Computed values

compound  space group  system  measured  functional  remark  result
Ge2N2O  Cmc21  -  -  DFT-PBEsol  -  theoretical band gap 2.78 eV
Hf3O8Zr  I-42m, tetragonal  -  -  DFT-PBEsol  doubtful: it includes the strain energy of another functional's geometry  formation energy -3.52 eV/atom
tetragonal strontium stannate  -  -  -  DFT-PBE  doubtful  hole mass (harmonic mean over directions) 1.910 m_e
Ge2HfLi2Sr  P-62m, hexagonal  neutral Ge on the Li site, 36 atoms per supercell, pure elements as reference  -  SevenNet-0 (machine-learned potential)  -  formation energy 0.18 eV
HfGeO4 (hafnium germanate)  Cmmm, orthorhombic  neutral Ge on the Hf site, biaxial ε_∥ = -0.8%, (010) plane in the ordered lattice's basis, cell size 24 atoms  -  DFT-PBEsol  -  theoretical widest gap near the Fermi level 1.706 eV; theoretical gap between filled and empty levels 1.706 eV
wurtzite zinc selenide  P63mc, hexagonal  -  volume = 22.39 Å³/atom (diffraction)  DFT-PBEsol  -  volume 22.3 Å³/atom
AlSe (aluminum monoselenide)  C2/m, monoclinic  2D form, 2 monolayers  -  r2SCAN+D4  -  mean electron effective mass 0.37 m_e
HfZrO4 (HZO)  Pmmn, orthorhombic  (100) facet, film 7.2 angstroms in thickness  -  DFT-PBE  -  ionization energy 5.95 eV
SnO (tin monoxide)  Pmn21, orthorhombic  neutral interstitial H atom, biaxial ε_∥ = +2.4% on (010), 32 atoms/cell  -  rVV10  -  largest shift of a host atom 1.079 Å
hexagonal close-packed magnesium  -  substitutional Ag, 4.17% Ag doping  -  DFT-PBE  -  density of states within about 0.4 eV of the Fermi level 0.376 states/eV per atom
MoS4Ta  P-6m2, hexagonal  at a (0001) biaxial strain of -1.2%  -  PBE+D3(BJ)  -  lattice constant a 3.188 Å; lattice constant c 12.05 Å
Al3GaLi4O8  P1, triclinic  -  -  SevenNet-l3i5 (machine-learned potential)  -  transverse speed of sound in a polycrystal 4.194 km/s; elastic Debye temperature 630.5 K
cubic spinel Ge2N4Si  -  -  -  PET-MAD-S 1.6 (machine-learned potential)  -  volume 9.3 Å³/atom
HfN2Zr  P-6m2, hexagonal  neutral Zr-site vacancy, simulation box of 36 atoms  -  DFT-PBEsol  -  density of states within about 0.4 eV of the Fermi level 0.261 states/eV per atom
MnFeTa2O8  Cm  -  -  LAK  doubtful: it includes the strain energy of another functional's geometry  formation energy -2.69 eV/atom
C15 Laves phase CeIr2  -  Fe incorporated on the Ir sublattice, substitution level 1/16  -  DFT-PBE  -  substitution energy 0.78 eV